DFT results

compound  space group  theory  volume [Å³ per atom]  measured
Zn7O6S  R3  r²SCAN  12.7  -
cobalt triantimonide skutterudite  -  r²SCAN  23.2  volume = 23.69 Å³/atom (diffraction)
ZnCu2I4  Cmcm  r2SCAN+rVV10  30.9  -
PtCaO3  R-3  r²SCAN  12.7  PtCaO3 (Cmcm): volume = 11.40 Å³/atom (diffraction)